DFT results

Q: What does SevenNet-l3i5 (machine-learned potential) give for RuIrCo [P3m1] (-2.25% biaxial strain in the (0001) plane)?
A: The energy relative to the unstrained cell is 34.42 meV/atom and the mean in-plane stress, positive in tension is -19.82 GPa.

Experimentally, unstrained ThO2 (Fm-3m) has a band gap of 5.75 eV.
Q: What does HSEsol give for ThO2 [Fm-3m] (+1.8% shear strain between [001] and [110])?
A: The calculated band gap is 6.06 eV.

Q: What does hybrid DFT (HSE06) give for Li4TaCo3O8 [R-3m]?
A: The largest spin moment on one atom is 2.833 μB.

Q: What does DFT-PBE give for cubic SrHfO3 [Pm-3m]?
A: The bulk modulus is 162 GPa.

Q: What does Stillinger-Weber (force field) give for a two-dimensional (2D) nanosheet of MoSSe (+1% biaxial strain in its plane)?
A: The lowest optical phonon at the zone centre (negative if imaginary) is 201.3 cm⁻¹.

Q: What does DFT-PBEsol give for CuAlSiO4 [I212121] (at 3 GPa) (remark: doubtful)?
A: The hole mass (harmonic mean over directions) is 5.422 m_e.

Q: What does LAK give for Hf2SiGeO8 [Imm2]?
A: The hole mass (harmonic mean over directions) is 1.748 m_e.

Experimentally, unstrained Sr5Bi3 (Mn5Si3 type, P63/mcm) has a = 9.63, c = 7.63 Å (X-ray diffraction) and a density of 5.77 g/cm³ (X-ray diffraction).
Task: estimate the DFT-PBEsol result for Sr5Bi3 [P63/mcm] (-0.75% uniaxial strain along [11-20]).
Answer: lattice constant a 9.634 Å, lattice constant c 7.425 Å, density 5.954 g/cm³, mean distance to the nearest neighbour 3.346 Å, shortest distance from Sr to its first shell of neighbours 3.295 Å and longest distance from Sr to its first shell of neighbours 4.104 Å

Task: estimate the PBE+D3(BJ) result for AuBr [P42/ncm] (+1.6% biaxial strain in the (001) plane).
Answer: lowest optical phonon at the zone centre (negative if imaginary) 22.41 cm⁻¹, mean electronic relative permittivity 6.073 and long-wavelength refractive index (mean over directions) 2.464

Q: What does DFT (LDA) give for WMo2GeSi5 [Cm] (-2.4% uniaxial strain along [010])?
A: The calculated band gap is 0.00 eV.

Task: estimate the DFT-PBEsol result for Y2TiAlO6 [P4/mmm].
Answer: volume 10.7 Å³ per atom

Task: estimate the r2SCAN+D3(BJ)-ATM result for Ag2In2SeS3 [C2].
Answer: hole mass (harmonic mean over directions) 0.308 m_e

Task: estimate the rVV10 result for WMoS2Se2 [Cm] (+1.2% uniaxial strain along [001]).
Answer: hole mass (harmonic mean over directions) 0.735 m_e

Q: What does PET-OMat-S (machine-learned potential) give for MnAu [Pm-3m] (remark: not the ground state)?
A: The volume is 16.6 Å³ per atom.

Task: estimate the DFT-PBEsol result for Ag3Cu3Sn2 [Amm2] (-0.8% biaxial strain in the (001) plane).
Answer: longest distance from Ag to its first shell of neighbours 3.101 Å and strain normal to the (001) plane 0.974 %

Q: What does HSE06@PBE give for ZrS2 [Pca21]?
A: The calculated smallest direct gap is 2.203 eV.

Q: What does WC give for HfCoNiSi2 [I-4m2] (-0.8% biaxial strain in the (001) plane)?
A: The density of states within about 0.2 eV of the Fermi level is 0.730 states/eV per atom.

Task: estimate the DFT-PBEsol result for SiGe7 [I-42m] (remark: doubtful: it includes the strain energy of another functional's geometry).
Answer: energy of formation 0.01 eV per atom

Task: estimate the DFT-PBE result for BaSrHf2O6 [Pmm2] (at 3 GPa).
Answer: mean electron mass 0.46 electron masses

Q: What does GFN1-xTB (tight binding) give for ordered AlP0.75As0.25 [Amm2] (-1.2% biaxial strain in the (001) plane) (remark: without LO-TO splitting)?
A: The top optical phonon is 392 cm⁻¹.

Task: estimate the PET-OMat-S (machine-learned potential) result for ZrSn3S8 [R-3m] (-0.8% uniaxial strain along [0001]).
Answer: energy relative to the unstrained cell 0.352 meV/atom and uniaxial stress, positive in tension -0.574 GPa

In experiments on InAs (Fm-3m), the bulk modulus is 40.6 GPa (6-coordinate, high-pressure phase).
Task: estimate the DFT-PBEsol result for rock-salt InAs [Fm-3m].
Answer: bulk modulus 73 GPa

Task: estimate the DFT-PBE result for MgZnSc4O8 [F-43m].
Answer: mean electron mass 0.58 electron masses

Task: estimate the DFT-PBE result for In2GaAlN4 [P3m1] (at 6 GPa).
Answer: change in volume -3.754 %

Task: estimate the DFT-PBEsol result for CdN2 [Pna21].
Answer: calculated smallest direct gap 0.816 eV

Q: What does GFN1-xTB (tight binding) give for a two-dimensional (2D) nanosheet of ordered ZrS0.5Se1.5?
A: The calculated smallest direct gap is 0.751 eV.

In the lab, SrZrO3 (Pnma) shows a volume of 13.79 Å³/atom (diffraction).
Q: What does WC give for cubic SrZrO3 [Pm-3m]?
A: The volume is 14.2 Å³ per atom.

Task: estimate the optB88-vdW result for NiV2S4 [C2/m].
Answer: volume 14.9 Å³ per atom

Q: What does DFT-PBEsol give for Sc2BiFeO6 [R3] (remark: doubtful)?
A: The mean electron mass is 3.50 electron masses.

Task: estimate the PBE+D3(BJ) result for VSn3S4Se4 [P-3m1] (-1% uniaxial strain along [1-100]).
Answer: mean transverse strain 0.331 %

Task: estimate the DFT (LDA) result for ScAl2InO6 [R3].
Answer: mean electron mass 0.43 electron masses

Experimentally, Si3N4 (amorphous) has a band gap of 5.0 eV (stoichiometric).
Q: What does HSE06@PBE give for beta-Si3N4 [P63/m]?
A: The calculated band gap is 5.79 eV.